Simulation summary

Within optB88-vdW, VFeCo2N [Pmmm] (remark: doubtful: it includes the strain energy of another functional's geometry) is found to have an energy of mixing ΔE_mix (reference states: VFe3N and VCo3N, both in space group P4/mmm) of -15.74 meV per atom.

Within SevenNet-l3i5 (machine-learned potential), Pd incorporated on the Ni sublattice in tetragonal FePt2Ni [P4/mmm, no. 123] (1-in-8 replacement) (remark: not the ground state) is found to have a substitution energy of 0.1 eV.

Mg3ZnTe4 [P63mc] was studied in DFT-PBEsol, where its theoretical band gap equals 1.8 eV.

The (001) surface of cubic RbBH4 [F-43m] (7.0 Å film) was studied in DFT-PBE, where its electron affinity equals 1.0 eV.

Within DFT-PBE, orthorhombic Sc2GaN3 [Immm, no. 71] (remark: doubtful: it includes the strain energy of another functional's geometry) is found to have a formation enthalpy of -1.2 eV per atom.

monoclinic CoAgCu [P2_1/m, no. 11] was studied in MACE-MPA-0 (machine-learned potential), where its frequency of the lowest Γ-point optical mode (negative values denote imaginary frequencies) equals 70.05 cm-1.

rhombohedral InAlO3 [R3c, no. 161] was studied in DFT (r2SCAN) (remark: doubtful: it includes the strain energy of another functional's geometry), where its formation enthalpy equals -2.6 eV per atom.

Within DFT-PBE, a neutral vacancy on the O sublattice (site 3 of 8) in trigonal ordered Cd0.25Zn0.75O [P3m1, no. 156] (simulation box of 48 atoms) is found to have a theoretical energy separation between the highest filled and lowest empty states of 0.128 eV and a theoretical largest E_g near the Fermi energy of 0.328 eV. Experiment gives Cd0.25Zn0.75O (alloy, P63mc) a band gap of 2.46 eV (film, near-band-edge luminescence).

Within PBE+U, the (001) face of monoclinic ordered Zr0.5Ti0.5O2 [P2/c, no. 13] (10.2 Å thick film) is found to have a surface energy σ of 1.1 J m⁻².

A neutral vacancy on the Ti sublattice (site 1 of 3) in orthorhombic TaTi3Si4 [Pmmm, no. 47] (simulation box of 32 atoms) was studied in DFT-PBEsol, where its D(E) averaged from about 0.4 eV below to about 0.4 eV above E_F equals 0.591 states/eV per atom.

A neutral Ga-on-Sb antisite (site 2 of 2) in monoclinic ordered GaP0.4As0.2Sb0.4 [Cm, no. 8] (30-atom cell, chemical potentials of the pure elements) was studied in PBE+D3 (remark: doubtful: it includes the strain energy of another functional's geometry), where its formation energy equals 1.1 eV.

Within PET-MAD-S 1.6 (machine-learned potential), a freestanding sheet of monoclinic TiSnSe2Te2 [Pm, no. 6] (1L) (remark: doubtful: it includes the strain energy of another functional's geometry) is found to have a formation enthalpy of -0.6 eV per atom.

Within DFT-PBEsol, orthorhombic YHf3 [Imm2, no. 44] is found to have a D(E) averaged from about 0.4 eV below to about 0.4 eV above E_F of 0.933 states/eV per atom, an unscreened plasma energy averaged over polarisation directions of 3.175 eV, a ρ_0λ averaged over transport directions of 19.54 10⁻¹⁶ Ω m² and an alloy formation energy referenced to the P63/mmc phases of yttrium and hafnium of 105.9 meV per atom.

Within HSE06@PBE, the (11-20) face of rhombohedral NaSbSSe [R3m, no. 160] (8.1 Å thick film) is found to have a theoretical band gap of 2.1 eV.

Ga2AlN3 [P3m1] was studied in HSEsol, where its theoretical largest E_g near the Fermi energy equals 3.912 eV and its theoretical energy separation between the highest filled and lowest empty states equals 3.912 eV. Experiment gives Ga2AlN3 (alloy, P63mc) a band gap of 4.09 eV (film, photoluminescence peak).

The (11-20) surface of GeC5 [P3m1] (5.5 Å film) was studied in SCAN (remark: doubtful: it includes the strain energy of another functional's geometry), where its surface energy σ equals -1.4 J m⁻².

Within r2SCAN+D3(BJ), monoclinic ordered Hf0.6Zr0.4S1.8Se0.2 [Cm, no. 8] is found to have a unit-cell parameter a of 31.67 Å, a unit-cell edge length b of 3.659 Å, a lattice constant c of 5.912 Å, a mass density of 5.262 g/cc, an average nearest-neighbour interatomic distance of 2.551 Å and a β (conventional cell) of 90.09 degrees.

Within r2SCAN+D3(BJ)-ATM, a neutral Tl vacancy in a sheet of Tl2O (36-atom cell, O-rich) (remark: doubtful: it includes the strain energy of another functional's geometry) is found to have a formation energy of 0.7 eV.

Co incorporated on the vanadium sublattice in hexagonal VNbS4 [P-6m2, no. 187] (1-in-4 replacement) was studied in vdW-DF-C09 (remark: doubtful: it includes the strain energy of another functional's geometry), where its substitution energy equals 1.8 eV.

AlB2-type YB2 [P6/mmm, no. 191] was studied in DFT-PBE, where its ρλ product along [001] equals 14.45 10⁻¹⁶ Ω m².

Within DFT-PBEsol, the (110) face of orthorhombic Fe2CoNiB2 [Fmm2, no. 42] (5.3 Å thick film) is found to have a surface energy σ of 2.9 J m⁻².

Ag incorporated on the Sn sublattice in a sheet of ordered Ge0.5Sn0.5I2 (x_Ag = 16.7%) was studied in DFT-PBE, where its work function φ equals 5.8 eV.

Within rSCAN, a neutral Sn-on-Cd antisite in CdSnO3 [C2/m] (30-atom cell) is found to have a theoretical energy separation between the highest filled and lowest empty states of 0.672 eV.

tetragonal ordered K0.5Na0.5BrF4 [I422, no. 97] was studied in DFT-PBE, where its unit-cell parameter a equals 6.125 Å and its lattice constant c equals 10.90 Å.

Within DFT (r2SCAN), hexagonal SiSbAsO7 [P6_3, no. 173] is found to have a mass density of 4.058 g/cc, an average nearest-neighbour interatomic distance of 1.740 Å, a unit-cell parameter a of 4.943 Å, a lattice constant c of 13.02 Å, a mean interatomic distance between antimony and its 4 nearest neighbouring atoms of 1.865 Å and a mean interatomic distance between arsenic and its 4 nearest neighbouring atoms of 1.699 Å.

The (100) face of orthorhombic GaAlO3 [Pmn2_1, no. 31] (6.1 Å thick film) was studied in HSEsol (remark: doubtful: the cells may differ in a second way, such as a distortion that only some of them made, so their differences needn't come from the stated change), where its theoretical lowest direct band-gap energy E_dir equals 4.540 eV. Measurements on GaAlO3 (alloy, R-3c) find a band gap of 6.45 eV (film, XPS energy-loss onset).

Within DFT (r2SCAN), tetragonal NbW4 [I4/mmm, no. 139] is found to have a D(E) averaged from about 0.2 eV below to about 0.2 eV above E_F of 0.316 states/eV per atom.

The (100) face of monoclinic TiWNi4 [C2/m, no. 12] (15.4 Å thick film) was studied in revPBE (remark: doubtful: it includes the strain energy of another functional's geometry), where its surface energy σ equals 2.6 J m⁻².

Sn incorporated on the In sublattice (site 1 of 2) in rhombohedral InSe (1-in-14 replacement) was studied in DFT-PBEsol, where its theoretical energy separation between the highest filled and lowest empty states equals 0.000 eV.

The (001) face of orthorhombic TaW2 [Fmmm, no. 69] (20.4 Å thick film) was studied in DFT (r2SCAN), where its D(E) averaged from about 0.2 eV below to about 0.2 eV above E_F equals 0.543 states/eV per atom.

Within optB88-vdW, P substituting for S (next to 1 Mo and 2 W) in WMo2ReS8 [Pmm2] (12.5% P) is found to have a D(E) averaged from about 0.4 eV below to about 0.4 eV above E_F of 0.433 states/eV per atom.

Within HSE06@PBE, a neutral C vacancy (next to 2 Ge and 1 Sn) in a sheet of SnGeC2 (32-atom cell) is found to have a theoretical energy separation between the highest filled and lowest empty states of 0.957 eV.